First-principles data

With HSE03, we obtain for a freestanding sheet of ZnMgBrCl₃ an ionization energy of 8.17 eV.
Calculations on a (101̄0)-oriented SnPb₂SeTe₂ surface (space group P3̄m1) (7.8 Å thick film) with DFT (LDA) yield an electron affinity of 4.48 eV.
Calculations on a (010)-oriented AlInN₂ surface (space group Pna2₁) (6.6 Å thick film) with PBE+D3 yield an ionization energy of 5.55 eV.
As measured, FeCo (Pm-3m) has a volume of 11.66 Å³/atom (diffraction). Calculations on FeCo (space group P6̄m2) with DFT (PBE) (remark: doubtful) yield a volume of 10.2 Å³/atom.